PBE+U predicts that Mn2Tl3V3O14 in P31m has an a of 8.711 angstrom and a length of lattice vector c of 5.514 angstrom. optB88-vdW gives a sheet of VSe2 (+1% uniaxial strain along a shortest lattice vector, other dimensions held) (remark: not the ground state; doubtful) a DOS within ~0.2 eV of E$_F$ of 0.626 states/eV per atom, a spin polarization near the Fermi level of -14.51 % and a maximum site-projected spin moment of 0.446 μB. PET-OMAD-S (machine-learned potential) gives Ge2 Pb1 Si1 in Ima2, orthorhombic (Ima2-type ordering) a volume per atom of 26.0 Å^3/atom. GGA-PBEsol predicts that a sheet of ZrAsBr (-1.2% uniaxial strain in its plane, at right angles to a shortest lattice vector) has an E$_{strain}$ of 1.165 meV/atom and a uniaxial stress (tension positive) of -0.652 N/m. PET-OMat-S (machine-learned potential) predicts that LaPdCu4 in R3m has an isotropic shear modulus μ (Hill approximation) of 29.20 GPa, an aggregate Young's modulus Y (VRH) of 79.55 GPa, a second-order elastic constant C$_{11}$ of 145.9 GPa, a second-order elastic constant C$_{12}$ of 90.39 GPa, a second-order elastic constant C$_{13}$ of 74.77 GPa and a second-order elastic constant C$_{33}$ of 110.3 GPa. rev-vdW-DF2 gives GeSi3C6 in R3m (at 2 GPa) a volume per atom of 10.0 Å^3/atom. r²SCAN gives Hf1 N6 W2 Zr3 in P$\bar{3}$m1, trigonal a DOS within ~0.4 eV of E$_F$ of 0.369 states/eV per atom. HSE predicts that Cl3 F3 Sc2 in P$\bar{6}$m2, hexagonal (in the unit cell of Lu$_2$F$_3$Cl$_3$) has a calculated E$_{gap}$ of 3.59 eV. EAM (force field) gives Co2 Fe2 Ni1 Pd3 in P2/m, monoclinic (+1.6% equibiaxial strain in (001), other strain components zero) an E$_{strain}$ of 7.788 meV/atom and an average of the two in-plane principal stresses (tension taken as positive) of 5.896 GPa. PBE+D3(BJ) gives Se5 Te1 in C2, monoclinic (ε$_{biax}$ = -3% in the (010) plane) a longest Te bond length in the first coordination shell of 2.643 angstrom and a (010) out-of-plane strain of 3.365 %. GGA-PBE gives Bi1 La1 O6 Ti2 in R32, rhombohedral a volume per atom of 12.4 Å^3/atom. GGA-PBEsol predicts that TiW3 in R-3m has a calculated E$_{gap}$ of 0.00 eV. r²SCAN+D3(BJ) predicts that Sn2CO6 in C222 (remark: doubtful: it includes the strain energy of another functional's geometry) has a formation energy per atom of -1.21 eV/atom. AM05 predicts that NiO (nickel oxide) in R$\bar{3}$m, rhombohedral (ε$_{biax}$ = +1.5% in the (0001) plane) has a maximum site-projected spin moment of 1.266 μB. Experiment gives unstrained NiO (rhombohedral, R-3m) an ordered moment of 2 μB (for Ni, neutron diffraction). GGA-PBEsol predicts that Mg$_2$Pb (magnesium plumbide) in Fm$\bar{3}$m, cubic (ε$_{biax}$ = -0.75% in the (001) plane) has a volume per atom of 26.7 Å^3/atom. Experimentally, unstrained Mg2Pb (Fm-3m) has a volume of 26.38 Å³/atom (293 K, diffraction). PET-OMat-S (machine-learned potential) predicts that Cd2 Hg3 Se2 Te3 in Imm2, orthorhombic (ε$_{biax}$ = +1.5% in the (001) plane) has a volume per atom of 34.4 Å^3/atom.